DFT results

orthorhombic Ta$_3$WVC$_5$ (Imm2), +1% biaxial strain in the (001) plane
functional: MACE-MPA-0 (machine-learned potential)
cell volume per atom: 10.8 A^3/atom

trigonal CoPt$_2$Ni (P3m1), -1.5% biaxial strain in the (0001) plane
functional: WC
magnetic moment per atom: 0.78 μB per atom

monoclinic NiCu$_5$ (C2/m)
functional: DFT-PBEsol
N(E) within ~0.2 eV of E$_F$: 0.417 states/eV per atom

TaNbO5 (P2/m), +1.5% biaxial strain in the (001) plane
functional: HSE06@PBE
calculated electronic band gap: 3.67 eV

monoclinic Sr$_2$ScVO$_6$ (P2$_1$/c)
functional: DFT-r2SCAN
magnetic moment per atom: 0.00 μB per atom

tetragonal MnCo$_4$Ni$_3$ (P$\bar{4}$m2), +1.6% biaxial strain in the (100) plane, other dimensions held
functional: DFT-PBEsol
N(E) within ~0.2 eV of E$_F$: 1.134 states/eV per atom
spin polarization ratio near the Fermi energy: -39.90 %
maximum site-projected spin moment: 2.830 μ_B
strain energy per atom: 7.112 meV per atom
direction-averaged in-plane stress σ$_{ip}$ (positive for tension): 6.770 GPa

AlH2F (P4/mmm)
functional: DFT-PBEsol
calculated electronic band gap: 1.93 eV

Cd2SeTe (R3m), -3.6% biaxial strain in the (0001) plane
functional: DFT-PBEsol
out-of-plane strain ε$_⊥$ for the (0001) orientation: 3.247 %

α-CsSnI$_3$ (Pm$\bar{3}$m), -1.2% uniaxial strain along [111]
functional: DFT-r2SCAN
strain energy per atom: 0.309 meV per atom
uniaxial stress (tension positive): -0.168 GPa

orthorhombic CaMgAsI (Pmm2), +2% biaxial strain in the (001) plane
functional: DFT-PBEsol
cell volume per atom: 36.1 A^3/atom

monoclinic NbCl$_5$ (P2$_1$/c)
functional: PBE+D3(BJ)
mean clamped-ion dielectric constant: 3.321
static refractive index n(0) averaged over directions: 1.822

R8 Si (R$\bar{3}$), +2% biaxial strain in the (0001) plane
functional: DFT (LDA)
remark: without LO-TO splitting
top zone-centre optical mode: 460 cm-1
measured: unstrained Si (diamond cubic, Fd-3m): highest zone-centre phonon 520 cm⁻¹ (single crystal, micro-Raman)